Calculated properties

Ba2O6SnZr [#123], +2.4% biaxial strain in the (001) plane
functional: MACE-MPA-0 (machine-learned potential)
volume: 16 A^3/atom

NiSb3 [Im-3]
functional: PET-OMat-S (machine-learned potential)
remark: without LO-TO splitting
maximum zone-center phonon frequency (no LO-TO splitting): 212 cm-1

Br2Cr [#12]
functional: HSE
remark: not the ground state
largest atomic spin magnetic moment: 3.796 Bohr magnetons

LiInO2 [R-3m]
functional: LDA
calculated electronic band gap: 1.8 eV
experiment: LiInO2 (tetragonal, I41/amd): band gap = 4.0 eV (powder, UV-vis diffuse reflectance)

CrN [#139]
functional: r²SCAN
volume: 9 A^3/atom
experiment: CrN (Fm-3m): volume = 8.92 Å³/atom (diffraction)

GeSb2Te7Y2 [#156]
functional: LDA
average electron effective mass: 0.40 m0

HfMoSi [Pnma], +4.5% shear strain between [010] and [001]
functional: PET-MAD-S 1.6 (machine-learned potential)
strain energy: 13.13 meV per atom
shear component of the stress tensor: 5.697 GPa

Al8CoCuRh2 [#65], -3% biaxial strain in the (100) plane
functional: GGA-PBE
remark: doubtful
strain energy: 21.75 meV per atom